With PBEsol, we obtain for Ba$_3$O$_7$Ti$_2$ [Fmm2, No. 42] (at 5 GPa) (remark: without LO-TO splitting) a maximum zone-center phonon frequency (no LO-TO splitting) of 636 cm⁻¹.
Experiment gives unstrained Mo (Im-3m) a volume of 15.59 Å³/atom (diffraction). With r²SCAN+D3(BJ), we obtain for Mo (+0.8% biaxial strain in the (110) plane) an atomic volume of 15.6 A^3/atom.
With r2SCAN, we obtain for Ga$_3$O$_8$ScZn$_2$ [R$\bar{3}$m, No. 166] (on the lattice of Zn2Ga3AlO8) a frequency of the lowest Γ-point optical mode (negative values denote imaginary frequencies) of 117.5 cm⁻¹, a mean electronic dielectric constant ε$_∞$ of 3.882, a n$_{avg}$ (long-wavelength limit, mean over directions) of 1.970 and a linear birefringence (e-ray index minus o-ray index) of 0.013.
With GLLB-SC, we obtain for Cd3ZnS3Te [Pm] a hole effective mass (harmonic mean over directions) of 0.337 m_0.